UFe2P2 in P4/nmm, +1.5% biaxial strain in the (001) plane | PBEsol (remark: without LO-TO splitting) | highest phonon wavenumber at q = 0 (without LO–TO splitting) 462 cm⁻¹
rhombohedral KCd<sub>2</sub>Hg<sub>2</sub>P<sub>3</sub> (potassium cadmium mercury phosphide) in R-3m | PET-MAD-S 1.6 (machine-learned potential) (remark: without LO-TO splitting) | highest phonon wavenumber at q = 0 (without LO–TO splitting) 244 cm⁻¹
rock-salt NaCl | LDA (remark: without LO-TO splitting) | highest phonon wavenumber at q = 0 (without LO–TO splitting) 193 cm⁻¹; vs measured: NaCl (Fm-3m): highest zone-centre phonon 164 cm⁻¹ (film, far-infrared transmission)
monoclinic Zr<sub>4</sub>HfAlN<sub>6</sub> (zirconium hafnium aluminum nitride) in C2/m | PBEsol (remark: without LO-TO splitting) | highest phonon wavenumber at q = 0 (without LO–TO splitting) 762 cm⁻¹
trigonal In<sub>2</sub>B<sub>6</sub>N<sub>5</sub>P<sub>3</sub> in P3m1 | MACE-MPA-0 (machine-learned potential) (remark: without LO-TO splitting) | highest phonon wavenumber at q = 0 (without LO–TO splitting) 962 cm⁻¹
tetragonal SnSi<sub>5</sub>C<sub>6</sub> in P-4m2 | PBEsol (remark: without LO-TO splitting) | highest phonon wavenumber at q = 0 (without LO–TO splitting) 892 cm⁻¹
CsIn4I5 in R-3m | PET-OMat-S (machine-learned potential) (remark: without LO-TO splitting) | highest phonon wavenumber at q = 0 (without LO–TO splitting) 85 cm⁻¹
hexagonal ScMo<sub>2</sub>B<sub>6</sub> (scandium molybdenum boride) in P6/mmm | SevenNet-l3i5 (machine-learned potential) (remark: without LO-TO splitting) | highest phonon wavenumber at q = 0 (without LO–TO splitting) 857 cm⁻¹
trigonal intermetallic Ti<sub>2</sub>WMoCo<sub>8</sub> in P3m1 | EAM (force field) (remark: without LO-TO splitting) | highest phonon wavenumber at q = 0 (without LO–TO splitting) 408 cm⁻¹
monoclinic PtAuS<sub>2</sub> (platinum gold sulfide) in P2/m | MACE-MPA-0 (machine-learned potential) (remark: without LO-TO splitting) | highest phonon wavenumber at q = 0 (without LO–TO splitting) 363 cm⁻¹
trigonal IrRbSbO<sub>6</sub> in P312 | MACE-MPA-0 (machine-learned potential) (remark: without LO-TO splitting) | highest phonon wavenumber at q = 0 (without LO–TO splitting) 617 cm⁻¹
rhombohedral intermetallic Mn<sub>2</sub>Co<sub>3</sub> in R-3m | PET-OMat-S (machine-learned potential) (remark: without LO-TO splitting) | highest phonon wavenumber at q = 0 (without LO–TO splitting) 281 cm⁻¹